ZnO (P63mc) with F on 1.39% of the O sites (5.9×10²⁰ cm⁻³), periodic array of neutral dopants, at the undoped r2SCAN lattice, no spin-orbit coupling; TASK on r2SCAN geometries (remark: not checked against measurements); computed bandgap of the undoped material 2.066 eV
gas-phase dissociative ionization e⁻ + SiMe2Cl2 → SiMeCl2⁺ + CH3 + 2 e⁻; ωB97M-V//ωB97X-D3(BJ) (remark: not checked against measurements); thermochemical threshold at 0 K 11.19 eV
the reaction CH3C(CH3)NCCH* → CH3C(CH2)NCCH* + H* on Co/Si-terminated CoSi(100); r2SCAN+rVV10//rev-vdW-DF2 (remark: the same calculation in rev-vdW-DF2 missed its lab check; the slab's lower magnetic state isn't used); forward barrier Ea,fwd, referenced to the adsorbed reactant 0.25 eV; ETS − E(gas-phase reactant) -2.59 eV
W(110) (clean surface), (cyclopentadienyl)tris(dimethylamido)hafnium adsorbed on a full inhibitor layer of acetic acid (bound by AcOH → C2H3O2* + ½ H2; 7.4 per nm²), less one molecule per cell,, 1.48 nm² cell; r2SCAN+rVV10; interatomic distance of the closest molecule–inhibitor hydrogen–hydrogen pair 2.25 Å; elevation of the precursor's Hf above the highest non-hydrogen atom of the undisturbed layer 4.5 Å; adsorbate net charge from Bader analysis 0.01 e
amorphous Ga2O3, Ga atom (bonded to 5 O; 3.06 Å from the defect) at interstitial H (charge -1; as a hydroxyl; nearest metals Ga at 2.4 Å, Ga at 2.7 Å, Ga at 2.8 Å, Ga at 2.9 Å and Ga at 3.1 Å); DFT (r2SCAN) (remark: not checked against measurements; a learned potential made the glass; metals trap two of the electrons, and in HSE06 such forms are almost never as stable as charge +1; without the cell's charged background, about 0.2 eV higher per unit of positive charge; with the core hole its sign may differ); initial-state ΔBE(Ga 1s) vs. the Ga mean in the defect-free film 0.07 eV; change in the atom's initial-state Ga 1s binding energy on introducing the defect 0.10 eV
gas-phase reaction [ZnCl(NH2)]2 → 2 ZnCl(NH2); CCSD(T)//PBE0-D3(BJ) (remark: not checked against measurements); 298 K dissociation enthalpy 175.7 kJ mol⁻¹
α-cristobalite SiO2 (101) with silanol number αOH = 4.9 nm⁻² (single silanols), N atom (in C12H33N4Ti; bonded to H, 2 C and Ti) of reacted Ti(NEtMe)4 (turned into C12H33N4Ti (with H from the slab, on O)), coverage 0.61 per nm²; r2SCAN ΔSCF on r2SCAN+rVV10 geometries (remark: not checked against measurements; other products may be lower); core-level N 1s binding-energy shift (relative to N bonded to 2 C and Ti in gaseous Ti(NEtMe)4) 2.48 eV; initial-state part of the N 1s shift (relative to N bonded to 2 C and Ti in gaseous Ti(NEtMe)4) 2.41 eV; final-state (screening) part of the N 1s shift (relative to N bonded to 2 C and Ti in gaseous Ti(NEtMe)4) 0.07 eV
gaseous BHMe, name: hydrido(methyl)boron; PBE0-D3(BJ)//ωB97X-D3(BJ); IP_ad 7.07 eV
H migration toward the Al-terminated (110) face of Al3Ta from below, 1.4 H atoms/nm², from its most stable site up to 2.15 Å deep to that on the surface, no tunneling; BEEF-vdW + harmonic transition-state theory on rescaled rev-vdW-DF2 geometries and vibrations (remark: not checked against measurements); lg(k/s⁻¹) at 200 °C 10.0; lg(k/s⁻¹) at 300 °C 10.5; lg(k/s⁻¹) at 400 °C 10.9
NH3 adsorbed on Ir(111); detailed balance with unit sticking on r2SCAN+rVV10//rev-vdW-DF2 (remark: the same calculation in rev-vdW-DF2 missed its lab check on binding energies); log10 of the rate constant for desorption in s⁻¹ at 200 °C 1.0; log10 of the rate constant for desorption in s⁻¹ at 300 °C 3.4; log10 of the rate constant for desorption in s⁻¹ at 400 °C 5.2
one added water molecule (whole or as two hydroxyls) in amorphous In-Zn oxide (In:Zn = 2:1), at a site beside a void where it rests at charge 0 as two hydroxyls, with O bonded to Zn at 1.94 Å, In at 2.24 Å, and O bonded to Zn at 2.10 Å, In at 2.21 Å, In at 2.25 Å; HSE06 (relaxed in HSE06) (remark: a learned potential made the glass; not checked against measurements, and a related check on crystals missed; one site in one model; includes a lasting rearrangement of the glass); total energy of the two-hydroxyl configuration minus that of the molecular configuration -1.38 eV
the gas-phase ligand exchange SiH2I2 + Zn(C2H5)2 → SiH2ICH2CH3 + Zn(C2H5)I; ωB97X-D3(BJ); Si-C distance (new bond, first product) 1.86 Å; Mayer bond order between the newly bonded Si and C atoms in the first product 1.09; q_Si (Hirshfeld, product 1) 0.30 e; r(Zn–I) for the bond formed in the second product 2.42 Å; Mayer bond order of the second product's new zinc–iodine bond 1.10; Hirshfeld charge on Zn in the second product 0.45 e
adsorbate reaction SiCl* + H* ⟶ HCl* + Si* on the (211) surface of rhodium; harmonic transition-state theory on RPBE//rev-vdW-DF2 (remark: the path may rise further; only an estimate, as no saddle converged; a reactant or product has no intact minimum); log10(kf/s⁻¹) at 200 °C, per site at unit coverages -17.5; log10(kf/s⁻¹) at 300 °C, per site at unit coverages -11.9; log10(kf/s⁻¹) at 400 °C, per site at unit coverages -8.0
dissociation of adsorbed CHOH into adsorbed COH and H on the Ni/Si-terminated NiSi(111) surface; harmonic transition-state theory on RPBE//rev-vdW-DF2; log10 k_fwd (s⁻¹) at 200 °C 5.6; log10 k_fwd (s⁻¹) at 300 °C 7.0; log10 k_fwd (s⁻¹) at 400 °C 8.0; common logarithm of the rate constant of the back reaction in s⁻¹ per site, at 300 °C and unit coverages 6.3
aqueous [Ru(NH3)2(OH)(H2O)3]⁺, octahedral, singlet; B3LYP-D4/C-PCM with no outer waters; O-H bond distance (most positive H) 0.970 Å; zero-point vibrational energy 431.6 kJ mol⁻¹; coordination number of Ru 6
RuAl (space group Pm-3m), Pd on Al's site; optB86b-vdW on r2SCAN geometries (remark: not checked against measurements); defect formation energy of dissolved Pd, chemical potentials fixed by bulk Pd and bulk Al 2.18 eV
cluster of 4 In atoms on Mo(110), unreacted with the surface; RPBE (remark: the same calculation in r2SCAN+rVV10 missed its lab check; a larger cell may hold a lower, longer shape); energy of the heaped or upright form less the flat-lying form 0.85 eV
Hf4Al3 (space group P6/mmm); DFT (r2SCAN); lattice constant a 5.338 Å; c 5.398 Å; vs experiment: a = 5.334, c = 5.429 Å (powder)
a single Cu adatom on bare TiN(111), ending in Ti, unreacted with the surface; DFT (PBEsol) (remark: the same calculation in r2SCAN+rVV10 missed its lab check; the program warned about an electronic state; the slab's magnetism may be an artefact); energy required to remove the adatom from the surface to vacuum as a free atom 3.85 eV
a 2-atom Mo cluster on a free monolayer of MoS2, with one top S in 16 missing, lowest form found, unreacted with the surface; r2SCAN+rVV10 (remark: this method missed its lab check; rests on an intact structure that is metastable against reacting with the surface; the flat form isn't level); ΔE per atom relative to bulk metal 2.36 eV; binding energy per atom relative to free atoms (positive = bound) 3.63 eV
α-aluminium oxide (space group R-3c), phosphorus substituting for oxygen (PO), net spin 0 μB at charge +3 and 1 μB at charge +2, in a metastable form at charge +3; hybrid DFT (HSE06) (remark: it has rearranged away from the named sites; one charge is never the lowest (negative U)); configuration coordinate displacement ΔQ for the +3/+2 transition 3.48 amu^½ Å; maximum atomic displacement between charge states +3 and +2 0.46 Å
α-germanium(II) telluride, arsenic substituting for germanium (AsGe); hybrid DFT (HSE06) (remark: this charge state isn't settled); minimum As–Te interatomic distance in charge state +1 2.69 Å; As displacement from the ideal lattice site, charge state +1 0.12 Å; minimum As–Te interatomic distance in charge state -1 2.78 Å; As displacement from the ideal lattice site, charge state -1 0.13 Å
ScF3(100) at its sixfold site, reaction Sc* + 3 F* + 2 CH4(g) → Sc vacancy + ScF(CH3)2(g) + 2 HF(g) at a top Sc atom (originally bonded to 6 F), 1.62 nm² cell; r2SCAN+rVV10 (remark: this method missed its lab check on which materials etch; includes a rearrangement of the surface; the vacancy's form may be peculiar to r2SCAN+rVV10); ΔE_rxn per atom removed (overall reaction) 9.95 eV
Zr4Al3 (space group P6/mmm), interstitial Al; DFT (r2SCAN) (remark: not checked against measurements; a lower path may exist); migration volume in the basal plane 0.5 Å³; Vineyard attempt frequency in the basal plane 4.9 THz; unstable-mode frequency (magnitude) at the saddle point for a jump in the ab plane 2.1 THz